Calculated properties

PBEsol gives a (001)-oriented diamond cubic Si surface (Fd-3m) (slab thickness 8.2 Å, H-passivated) an electron affinity of 3.75 eV.

PBE gives a (100)-oriented orthorhombic HfZrO4 surface (Pmmn) (5.4-Å-thick slab) an electron affinity of 2.19 eV.

PBE gives a (11-20)-oriented rhombohedral BiAs surface (R3m) (4.2-Å-thick slab) an electron affinity of 4.21 eV.

HSE06 gives the (11-20) surface of CdHgSTe (R3m) (8.7 Å film) an electron affinity of 4.17 eV.

r2SCAN+rVV10 predicts that a 2D slab of ε-MoO3 (thickness 1 layer) has an electron affinity of 6.90 eV. In the lab, MoO3 (Pnma) shows an electron affinity of 6.4 eV.

PBEsol gives a (100)-oriented tetragonal In3As2Sb surface (I-4m2) (6.6-Å-thick slab) an electron affinity of 4.55 eV.

r²SCAN predicts that a (001)-oriented rock-salt PbTe surface (Fm-3m) (12.9-Å-thick slab) has an electron affinity of 3.33 eV. When PbTe (Fm-3m) is measured, the electron affinity is 4.6 eV (photoemission).

PBEsol+U predicts that a (10-10) film of ZnS (about 10 Å thick, with Te for the outermost S) has an electron affinity of 3.46 eV.

PBEsol gives the (0001) surface of 4H-Ge (P63/mmc) (19.7 Å film, hydrogen-capped) an electron affinity of 4.18 eV.

HSE06@PBE gives a (010)-oriented monoclinic Ga4PAs3 surface (Cm) (10.1-Å-thick slab) an electron affinity of 3.91 eV.

PBEsol gives a 2D slab of 1T-HfSe2 (P-3m1) (3-layer-thick film) an electron affinity of 5.19 eV.

PBEsol predicts that a (001)-oriented alpha-PbO2-type SnO2 surface (10.5-Å-thick slab) has an electron affinity of 6.74 eV. When SnO2 (phase not stated) is measured, the electron affinity is 4.3 eV (conduction band minimum relative to vacuum).

r²SCAN predicts that a (11-20)-oriented rhombohedral KO3Br surface (R3m) (12.1-Å-thick slab) has an electron affinity of 2.12 eV.

PBEsol predicts that a (11-20) thin film of TiO (around 8 angstroms thick, outermost titanium swapped out for silicon) has an electron affinity of 3.84 eV.

HSE06@PBE predicts that a sheet of 3R-MoSSe (R3m) (3 layers) (remark: doubtful) has an electron affinity of 5.32 eV.

PBE0@PBE gives a 2D slab of Sn3S2Se4 an electron affinity of 4.70 eV.

HSE06@PBE predicts that a (001)-oriented rock-salt BaSe surface (9.8-Å-thick slab) has an electron affinity of 2.05 eV. In experiments on BaSe (cubic, Fm-3m), the electron affinity is 0.95 eV (298 K).

LDA gives a 2D slab of monoclinic W2S3Se (Pm) (2-layer-thick film) (remark: doubtful) an electron affinity of 3.92 eV.

PBEsol gives a (100)-oriented orthorhombic SiGe surface (Iba2) (slab thickness 6.8 Å, H-passivated) an electron affinity of 3.71 eV.

LDA gives a (010)-oriented brookite TiO2 surface (9.2-Å-thick slab) an electron affinity of 5.69 eV. As measured, TiO2 (phase not stated) has an electron affinity of 4.2 eV (approximate, solar cell photoanode).

PBE+D4 gives a (10-10)-oriented wurtzite CdSe surface (11.2-Å-thick slab) an electron affinity of 4.45 eV. When CdSe (hexagonal, P63mc) is measured, the electron affinity is 4.95 eV.

PBE0@PBE gives a (001)-oriented monoclinic RbSO2F surface (P2_1/m) (13.6-Å-thick slab) an electron affinity of 1.27 eV.

HSE06 predicts that a 2D slab of MoSe2 has an electron affinity of 3.61 eV.

PBE predicts that the (11-20) surface of Ga2AlAs3 (P3m1) (10.2 Å film) has an electron affinity of 4.23 eV.